Calculations on InScN₂ (space group I4₁/amd) (P = 10 GPa) with PET-MAD-S 1.6 (machine-learned potential) yield a V/N of 11.4 Å^3/atom.
Calculations on InNi₂Zn (space group P6₃/mmc) with r2SCAN+rVV10 yield a V/N of 13.9 Å^3/atom.
Calculations on GaCo₂CrC (space group P4/mmm) with PBEsol yield a V/N of 10.5 Å^3/atom.
With rVV10, we obtain for GaPSe₄ (space group P-42c) a V/N of 28.4 Å^3/atom.
With r2SCAN+D3(BJ)-ATM, we obtain for Sc2SnAs (space group R-3m) a V/N of 22.4 Å^3/atom.
Calculations on 3R-gallium monoselenide with MACE-MPA-0+D3(BJ) (machine-learned potential) yield a V/N of 24.6 Å^3/atom. Experiment gives GaSe (P63/mmc) a volume of 24.13 Å³/atom (diffraction).
With MACE-MPA-0 (machine-learned potential), we obtain for A15 Ta3Au (space group Pm-3n) (+0.5% biaxial strain in the (001) plane) a V/N of 17.5 Å^3/atom. Experiment gives unstrained Ta3Au (Pm-3n) a volume of 17.78 Å³/atom (diffraction).
With PBEsol, we obtain for Cd3S2Te (space group P63mc) a V/N of 27.6 Å^3/atom.
Calculations on Mg₂Be₂Se₃Te (space group R3m) (uniaxial strain ∥ [1-100]: -1%) with LDA yield a V/N of 22.1 Å^3/atom.
With PET-OMat-S (machine-learned potential), we obtain for AgYSeTe (space group R-3m) a V/N of 27.5 Å^3/atom.
With r²SCAN, we obtain for AgCu₃Ba₂O₄ (space group C2/m) (uniaxial strain ∥ [010]: +1%) a V/N of 17.1 Å^3/atom.
Calculations on cobalt monoselenide (space group P6₃/mmc) with PBEsol yield a V/N of 13.9 Å^3/atom. Experiment gives it a volume of 15.12 Å³/atom (diffraction).